Computed values

[HISS] Pd3AgCu2 (space group P-3m1), +3.6% shear strain between [11-20] and [0001]: calculated band gap E_g = 0.00 eV
[AM05] ordered Al0.5In0.25Ga0.25As0.25Sb0.75 (space group Amm2): elastic Debye temperature θ_D = 255.3 K
[PBEsol] ordered PbSnSe0.5Te1.5 (space group R3m), +0.5% biaxial strain parallel to (0001): mean atomic volume = 31.1 Å3/atom
[DD-RSH-CAM] bixbyite Al2O3 (space group Ia-3): calculated band gap E_g = 9.50 eV [experimental value: Al2O3 (R-3c): band gap 8.8 eV]
[r2SCAN] SnSi2 (space group I-4m2): mean atomic volume = 24.6 Å3/atom
[optB88-vdW] SrAu3Zn2 (space group P6/mmm): density of electronic states g(E) within roughly 0.2 eV on either side of the Fermi level = 0.368 states/eV per atom
[r²SCAN+SOC] OsPt4 (space group I4/m): density of electronic states g(E) within roughly 0.2 eV on either side of the Fermi level = 0.988 states/eV per atom
[HSE06] Y2Ag3 (space group I4/mmm): C33 = 98.40 GPa, C44 = 36.26 GPa, Poisson's ratio (Voigt–Reuss–Hill average) = 0.323, v_L (polycrystal) = 3.852 km/s, S-wave velocity of the polycrystalline material = 1.968 km/s, elastic Debye temperature θ_D = 231.8 K
[WC] Ni2AuCu3 (space group P4/mmm): density of electronic states g(E) within roughly 0.2 eV on either side of the Fermi level = 0.698 states/eV per atom
[SevenNet-0 (machine-learned potential)] Li4ZnN2 (space group R-3m): lowest zone-center optical phonon frequency (negative if imaginary) = 188.6 cm-1
[PET-MAD-S 1.6 (machine-learned potential)] w-AlN: mean atomic volume = 10.4 Å3/atom [experimental value: volume 10.43 Å³/atom (diffraction)]
[PET-OMat-S (machine-learned potential)] ordered Sn0.5Ge2.5C (space group Cmm2), external pressure of 2 GPa (remark: without LO-TO splitting): highest phonon wavenumber at q = 0 (without LO–TO splitting) = 524 cm-1
[HSE06] ordered In0.2Ga0.6Al0.2As0.4Sb0.6 (space group Cm), external pressure of 4.5 GPa: mean atomic volume = 25.7 Å3/atom
[HSE12] In4GeS3 (space group I4/mmm), +1% uniaxial strain along [100]: mean atomic volume = 22.1 Å3/atom
[SevenNet-l3i5 (machine-learned potential)] Y2BiTe (space group R-3m): G_H = 21.26 GPa, aggregate Young's modulus Y (VRH) = 56.23 GPa, C11 = 84.42 GPa, C12 = 33.14 GPa, C13 = 45.23 GPa, C33 = 60.77 GPa
[HSE06] Ti2ZrNi (space group P4/mmm): formation enthalpy = -0.10 eV atom⁻¹
[HISS+SOC] CaSnSeO6 (space group P312) (remark: without LO-TO splitting): highest phonon wavenumber at q = 0 (without LO–TO splitting) = 755 cm-1
[CHGNet 0.3.0 (machine-learned potential)] FeTaF6 (space group Fm-3m), +2% strain applied along the [001] axis: lowest zone-center optical phonon frequency (negative if imaginary) = -83.98 cm-1
[HSE06] Cd5ZnS5Se (space group P3m1): calculated lowest direct band-gap energy E_dir = 2.169 eV
[HISS] Ca2P (space group R-3m): density of electronic states g(E) within roughly 0.4 eV on either side of the Fermi level = 0.397 states/eV per atom
[PBEsol+D3] K4HClBr2 (space group P2/m), +1.5% biaxial strain parallel to (001): strain-induced change in total energy = 0.472 meV per atom, mean in-plane stress σ_∥ (positive = tensile) = 0.326 GPa
[LDA] MgSn5 (space group P-62m): density of electronic states g(E) within roughly 0.2 eV on either side of the Fermi level = 0.485 states/eV per atom
[PET-OMat-S (machine-learned potential)] LiNbPtZn (space group F-43m): lowest zone-center optical phonon frequency (negative if imaginary) = 170.1 cm-1, lattice thermal conductivity at room temperature, averaged over x, y and z = 12.40 W m⁻¹ K⁻¹, mean phonon thermal conductivity κ_ph at room temperature, excluding phonon-isotope scattering = 12.86 W m⁻¹ K⁻¹
[PBEsol] In2GaAl2P5 (space group R3m) (remark: doubtful): low-frequency dielectric constant = 12.3
[r2SCAN] NiSn (space group P63/mmc): density of electronic states g(E) within roughly 0.2 eV on either side of the Fermi level = 0.490 states/eV per atom, avg. Fermi velocity v_F = 7.426 10⁵ m/s
[LDA] BaP2O6 (space group P-31m): calculated band gap E_g = 4.79 eV
[PBEsol] Rb4PdPtH4 (space group Cmmm): average electron effective mass = 0.32 m_e
[r2SCAN] Ga4CO4 (space group I-4): formation enthalpy = -1.48 eV atom⁻¹
[PET-MAD-S 1.6 (machine-learned potential)] BAl2PAs2 (space group I-4m2): bulk modulus K = 85 GPa
[PET-OMat-S+D3(BJ) (machine-learned potential)] ordered Mg0.25Cd0.5Hg0.25S (space group Amm2): formation enthalpy = -0.76 eV atom⁻¹
[HSE12+SOC] Ta5W (space group P4/mmm): density of electronic states g(E) within roughly 0.2 eV on either side of the Fermi level = 0.868 states/eV per atom
[PET-OMat-S (machine-learned potential)] CsCl-type RhIn (space group Pm-3m), -1.6% biaxial strain parallel to (110): strain-induced change in total energy = 6.542 meV per atom, mean in-plane stress σ_∥ (positive = tensile) = -4.043 GPa